Calculated properties

formula	space group	case	method	cell volume per atom [Å³/atom]	experimental value
Na9Ga4	Cmcm, orthorhombic	biaxially strained by -1.5% in the (001) plane	PET-OMat-S (machine-learned potential)	26	-
GaSc2N3	P-3m1, trigonal	-	MACE-MPA-0+D3(BJ) (machine-learned potential)	11	-
Fe6SnAs	P-6m2, hexagonal	biaxially strained by -1% in the (0001) plane	CHGNet 0.3.0 (machine-learned potential)	13	-
Al3P2As	P3m1, trigonal	-	DFT (PBEsol)	21	-
InSc3O6	Pm, monoclinic	P = 2 GPa	r2SCAN meta-GGA	12	-
TlGaS2	P-6m2, hexagonal	-	DFT-LDA	23	-
RhPtAl2	P4/mmm, tetragonal	-	DFT (PBEsol)	14	-
GeSi3C4	Pmm2	-	rev-vdW-DF2	11	-
TiMoTe4	P-6m2	at 6 GPa	rev-vdW-DF2	24	-
fcc Ag	-	P = 3 GPa	EAM (force field)	17	Ag (Fm-3m) at ambient pressure: volume 17.05 Å³/atom (293 K, diffraction)
Mg6ZnO7	R-3m, rhombohedral	biaxially strained by -1.2% in the (0001) plane	DFT (PBE)	9	-
TaWN2	P3m1, trigonal	biaxially strained by +3% in the (0001) plane	SevenNet-0 (machine-learned potential)	13	-